Calculated properties

## Pt$_{2}$Ir (P$\bar{3}$m1, No. 164)
SevenNet-0 (machine-learned potential) results
remark: without LO-TO splitting
top zone-centre optical mode: 156 1/cm

## Sn$_{3}$Cd$_{2}$O$_{8}$ (C2/m, No. 12), at 1.5 GPa
PBEsol results
remark: without LO-TO splitting
top zone-centre optical mode: 641 1/cm

## PtNi (R$\bar{3}$m, No. 166), +1.5% biaxial strain in the (10-10) plane
CHGNet 0.3.0 (machine-learned potential) results
remark: without LO-TO splitting
top zone-centre optical mode: 204 1/cm

## BaAu3Ga2 (P6/mmm)
HSE06 results
remark: without LO-TO splitting
top zone-centre optical mode: 159 1/cm

## delafossite copper indium oxide, +2.4% shear strain between [0001] and [1-100]
PBEsol results
remark: without LO-TO splitting
top zone-centre optical mode: 655 1/cm
observed: unstrained CuInO2 (3-layer polytype, R-3m): highest zone-centre phonon 678 cm⁻¹ (powder, Raman)

## SnZnAuTi (Pmmm, No. 47)
HSE06 results
remark: without LO-TO splitting
top zone-centre optical mode: 256 1/cm

## GeO2 (Pnma)
PBEsol results
remark: without LO-TO splitting
top zone-centre optical mode: 808 1/cm
observed: GeO2 (rutile, P42/mnm): highest zone-centre phonon 870 cm⁻¹ (single crystal, nonpolarized backscattering Raman)

## In$_{2}$Ni$_{4}$Co$_{2}$BC (I4/mmm, No. 139), on the lattice of Ir2Ni4In2BC
SevenNet-l3i5 (machine-learned potential) results
remark: without LO-TO splitting
top zone-centre optical mode: 604 1/cm